Simulation summary

Cd2Cu5O7 (#160) | hybrid DFT (HSE06) (remark: doubtful: it includes the strain energy of another functional's geometry) | E_f: -0.30 eV per atom
CO2 phase I, external pressure of 2 GPa | HSE06+D3 | cell volume per atom: 13.0 Å^3/atom [measured: CO2 (Pa-3) at ambient pressure: volume = 14.82 Å³/atom (150 K, diffraction)]
Ca2BiSbO6 (#148) | PBEsol+D3(BJ) | m_e*: 0.62 m₀
MgIn2SnAs4 (#121), ε_biax = +1.5% in the (001) plane, all other strains zero | evGW0@r2SCAN | calculated band gap E_g: 0.70 eV
Sc6Sn2N (Fm-3m) | DFT-PBEsol | electron-phonon resistivity at 300 K: 64.7 uOhm cm
ordered AuIn0.5Al0.5Te2 (#82) | DFT-PBEsol | E_f: -0.20 eV per atom
Hf5Cd (#123) | AM05 | electronic DOS in a window of about ±0.2 eV centered on the Fermi energy: 1.143 states/eV per atom
ordered Rb0.5K0.5ZnP (#164) | SevenNet-0 (machine-learned potential) | bulk modulus B: 33 GPa